Calculated properties

Crystal  Space group  System  Theory  Remark  Net magnetic moment [μB per atom]  lab value
MoPO5  C2/c  at 8 gigapascals  HSE  -  0.1  -
Ni3In  Pm-3m  +1.8% shear strain between [110] and [001]  PBEsol+SOC  -  0.2  -
CdCoF$_{5}$  Immm, no. 71  spins ferromagnetic  HSE  -  0.6  -
Cs$_{2}$KVF$_{6}$  Fm$\bar{3}$m, no. 225  -  SCAN  -  0.2  -
MoAu$_{2}$  P6/mmm, no. 191  -  LDA  -  0.0  -
BaCo$_{3}$Cu$_{2}$  P6/mmm, no. 191  -  TM  -  0.7  -
LiFeBr2I2  C2  -  HSEsol  -  0.0  -
CuZnSi2O6  P3m1  -  PBEsol+SOC  -  0.1  -
MnS2  P63mc  -  optB88-vdW  -  0.9  -
BaRhSO$_{6}$  P312, no. 149  +0.75% shear strain between [0001] and [11-20]  r²SCAN  -  0.1  -
InNiF$_{6}$  R$\bar{3}$, no. 148  spins alternating (10-10) planes  GGA-PBEsol  -  0.0  -
Nb$_{2}$Co  P$\bar{3}$m1, no. 164  -3% biaxial strain in the (0001) plane  MGGAC  -  0.4  -
V$_{2}$Fe$_{2}$Co$_{3}$  R3m, no. 160  on the lattice of Mn2Fe2Co3  r²SCAN  -  1.6  -
L12 VPt$_{3}$  -  -  r²SCAN+rVV10  doubtful  0.3  saturation moment per atom = 0.025 μB (4.2 K, high-field magnetization to 150 kOe)
La$_{2}$CrAlO$_{6}$  P4/mmm, no. 123  -  HSE  not the ground state  0.3  -
tetragonal Heusler MnRh$_{2}$Sb  -  -  optB86b-vdW+SOC  -  1.0  -